Simulation summary

Formula  Space group  Case  Functional  Result  experiment
ThPtSi  I41md  -  r2SCAN+rVV10  mean atomic volume 21.2 Å^3/atom  -
Rh5Sc2B2Sb  P4/mbm  -  PBEsol, with faces that a learned potential relaxed and DFT didn't  formation energy of a 5 nm nanoparticle from MLIP-relaxed slabs (no DFT relaxation) -0.623 eV/atom  -
10-micron 4H-C film with a doping level of 5E16/cm³  -  -  VASP (PBE)  electrical breakdown voltage 653 V; critical field E_c 4.50 MV/cm; threshold energy for hole-initiated impact ionization 6.53 eV  -
Li2PdCl6  R-3  -  vdW-DF-cx  density 2.98 g/cc; energy above the lowest-energy combination of other phases 45 meV/atom  -
strontium tetraborate (SrB4O7)  Pmn21  -  r2SCAN meta-GGA  density 4.01 g/cc; E_coh per atom 6.69 eV/atom  density 4.01 g/cm³ (orthorhombic, single crystal)
In3La4Te  Pm-3m  -  r2SCAN meta-GGA  largest site-resolved magnetic moment 0.30 μ_B; saturation magnetization 0.04 T; Fermi-level spin polarization magnitude 4 %; magnetic energy difference ΔE = E_other − E_FM (lowest-energy other order) 16 meV per magnetic atom  -
Cu4BaAs2(0001)  R-3m  -  r2SCAN meta-GGA  specific surface energy 0.84 J m⁻²  -
Ba2ZnN2  I4/mmm  -  r2SCAN+rVV10  heat of formation -0.66 eV/atom  -
Ba2OI2  Ibam  -  r2SCAN+rVV10  density 5.10 g/cc; energy above the lowest-energy combination of other phases -40 meV/atom; E_coh per atom 4.55 eV/atom  -
La3CuTiS7  P63  -  HSE06 hybrid DFT  computed E_g 2.59 eV  -
neutral OV center with Ge at the side site in 3C-SiC with 6.4% ¹³C and 0.5% ²⁹Si under (−1, −1, 0)% strain  -  -  Ours   (PBE, 216 sites) and PyCCE  expected number of nuclear memories per defect 0.847; inhomogeneous dephasing time T_2* 0.663 µs  -
MgCoGa2  Pnma  -  r2SCAN meta-GGA  density 6.15 g/cc; energy above the lowest-energy combination of other phases -11 meV/atom; E_coh per atom 3.24 eV/atom; N(E_F) 0.16 per eV per atom  -
Pt6PaB2  R-3m  -  r2SCAN meta-GGA  computed E_g 0.00 eV  -
Mn3Si2Te6  P-31c  -  r2SCAN meta-GGA  compression modulus 36 GPa  -
full-Heusler SnZrNi2  -  -  DFT (PBE)  mean atomic volume 15.7 Å^3/atom  volume 15.45 Å³/atom (diffraction)
Sn2Rb2O3  C2/m  -  r2SCAN meta-GGA  heat of formation -1.57 eV/atom  -
antifluorite potassium hexachloroplatinate  Fm-3m  -  vdW-DF-cx  net magnetization 0.00 μB per atom  -
Mo2BaAs2  Immm  compare: mixture  BEEF-vdW against the same mixture  formation energy from competing phases (BEEF-vdW) 66 meV/atom  -
AlIrSi  F-43m  -  r2SCAN meta-GGA  net magnetization 0.00 μB per atom  -
ThNa2P2  P-3m1  -  r2SCAN meta-GGA  net magnetization 0.00 μB per atom  -
HfO2: monoclinic HfO2 with 1 Mg and 1 O added, in charge state +2, structure 8a713b  -  -  Ours   (PBEsol)  E_rel (start = 0) -0.36 eV  -
La2GeCl2  R-3m  -  r2SCAN+rVV10  net magnetization 0.00 μB per atom  -
Au2Hf(110)  I4/mmm  -  r2SCAN+rVV10  specific surface energy 1.50 J m⁻²  -
calcium amide (Ca(NH2)2)  I-42d  -  r2SCAN meta-GGA  mean atomic volume 13.1 Å^3/atom  -
OsRe  Pmma  -  r2SCAN meta-GGA  heat of formation -0.10 eV/atom  -
lithium oxybromide (Li3OBr)  Cmcm  -  r2SCAN meta-GGA  net magnetization 0.00 μB per atom  -
AcPt2Ge  Cmcm  -  DFT-LDA  mean atomic volume 20.8 Å^3/atom  -
Au3P2  R-3m  -  r2SCAN meta-GGA  mean atomic volume 19.6 Å^3/atom  -
Al9Ga27N36 containing zinc as an impurity  -  -  VASP (PBE+U)  hole-capture barrier energy 0.0503 eV; log₁₀ of the hole capture coefficient C_p -4.88 cm³/s  -
cubic sodium selenoantimonate  I-43m  -  r2SCAN+rVV10  density 4.11 g/cc; energy above the lowest-energy combination of other phases -3 meV/atom; E_coh per atom 3.00 eV/atom  -
AlIr6Co  Fm-3m  -  r2SCAN meta-GGA  saturation magnetization 0.00 T; Fermi-level spin polarization magnitude 0.0 %  -
Pd2HoSi2(112)  I4/mmm  -  r2SCAN meta-GGA  electron work function 4.40 eV  -